DFT results

| Crystal | Symmetry | Case | Method | Result | observed |
|---|---|---|---|---|---|
| rock-salt titanium mononitride | Fm3̄m | - | GGA-PBE | a-axis length 4.249 Å; density 5.356 g/cm³; ⟨d_NN⟩ 2.125 Å; d_min(N–first shell) 2.125 Å; maximum distance from N to its first-shell neighbors 2.125 Å | a = 4.238 Å (NaCl type), density 5.43 g/cm³ (face-centred cubic) |
| ordered Ga₀.₅Al₀.₅N | P3m1 | (112̄0) biaxial strain, ε = +0.75% | GGA-PBE | a-axis length 3.186 Å; c-axis length 5.181 Å; density 4.574 g/cm³; ⟨d_NN⟩ 1.929 Å; d_min(N–first shell) 1.917 Å; maximum distance from N to its first-shell neighbors 1.994 Å | - |
| GaAl2As3 | Imm2 | at 6 GPa | GGA-PBEsol | a-axis length 3.921 Å; b 11.76 Å; c-axis length 5.538 Å; density 4.534 g/cm³; ⟨d_NN⟩ 2.398 Å; d_min(As–first shell) 2.396 Å | - |
| Co₃Cu₂ | Immm | -0.8% strain applied along the [100] axis | LDA | a-axis length 2.415 Å; b 3.532 Å; c-axis length 12.11 Å; density 9.765 g/cm³; ⟨d_NN⟩ 2.408 Å; d_min(Cu–first shell) 2.406 Å | - |
| ordered In₀.₅Al₀.₅Sb | R3m | at 8 GPa | GGA-PBEsol | a-axis length 4.300 Å; c-axis length 21.07 Å; density 5.690 g/cm³; ⟨d_NN⟩ 2.598 Å; mean bond length between the Sb site and its 4 nearest neighbours 2.635 Å | - |
| Sn5MgO6 | P4mm | +0.8% biaxial strain in the (001) plane | r2SCAN+D3(BJ) | a-axis length 3.850 Å; c-axis length 14.12 Å; density 5.662 g/cm³; ⟨d_NN⟩ 2.163 Å; d_min(O–first shell) 1.971 Å; maximum distance from O to its first-shell neighbors 2.254 Å | - |
| wurtzite ZnS | P63mc | -1% biaxial strain in the (0001) plane | GGA-PBE | a-axis length 3.808 Å; c-axis length 6.344 Å; density 4.062 g/cm³; ⟨d_NN⟩ 2.344 Å; d_min(Zn–first shell) 2.344 Å; maximum distance from Zn to its first-shell neighbors 2.358 Å | unstrained ZnS (P63mc): a = 3.823 Å (298 K, powder X-ray diffraction); unstrained ZnS (wurtzite 2H, P63mc): density 4.09 g/cm³ (X-ray density) |
| In4GaBi5 | R3m | +0.75% biaxial strain in the (0001) plane | GGA-PBE | a-axis length 4.828 Å; c-axis length 58.37 Å; density 6.655 g/cm³; ⟨d_NN⟩ 2.923 Å; d_min(Bi–first shell) 2.803 Å; maximum distance from Bi to its first-shell neighbors 2.971 Å | - |
| ordered Mg₀.₅Cd₀.₂₅Zn₀.₂₅O | P3m1 | - | GGA-PBEsol | a-axis length 3.325 Å; c-axis length 10.78 Å; density 4.673 g/cm³; ⟨d_NN⟩ 1.993 Å; d_min(Mg–first shell) 1.963 Å; maximum distance from Mg to its first-shell neighbors 1.999 Å | - |
| Sr₂TiNbO₆ | P4/mmm | at 8 GPa | GGA-PBE | a-axis length 3.947 Å; c-axis length 7.880 Å; density 5.573 g/cm³; ⟨d_NN⟩ 2.114 Å; d_min(Nb–first shell) 1.973 Å; maximum distance from Nb to its first-shell neighbors 1.988 Å | - |
| Ca5V3O12 | P-1 | - | PBE+U | a-axis length 5.449 Å; b 5.625 Å; c-axis length 7.751 Å | - |
| B2 lead(II) selenide | - | - | rev-vdW-DF2 | a-axis length 3.750 Å; density 9.014 g/cm³; ⟨d_NN⟩ 3.247 Å; shortest interatomic distance involving Pb 3.247 Å | PbSe (Fm-3m): density 8.1 g/cm³ (300 K) |
| ordered Hf₀.₅Zr₀.₅N | P6̄m2 | - | LDA | a-axis length 3.122 Å; c-axis length 5.380 Å; density 10.89 g/cm³; ⟨d_NN⟩ 2.243 Å; d_min(Zr–first shell) 2.261 Å; maximum distance from Zr to its first-shell neighbors 2.261 Å | - |
| Bi₂Sb₄Se₆Te₃ | - | free-standing 2D crystal | GGA-PBE | a-axis length 4.191 Å; b 21.78 Å; ⟨d_NN⟩ 2.892 Å; distance between the outermost atomic planes 7.279 Å; d_min(Te–first shell) 3.184 Å; maximum distance from Te to its first-shell neighbors 3.245 Å | - |
| TaNbN2 | P-6 | -1.5% biaxial strain in the (0001) plane | GGA-PBEsol | a-axis length 5.111 Å; c-axis length 5.834 Å; density 11.39 g/cm³; ⟨d_NN⟩ 2.058 Å; d_min(Nb–first shell) 2.021 Å; maximum distance from Nb to its first-shell neighbors 2.154 Å | - |
| GdMo4Si2 | P42/mnm | - | PBE+U | a-axis length 7.438 Å; c-axis length 4.342 Å | - |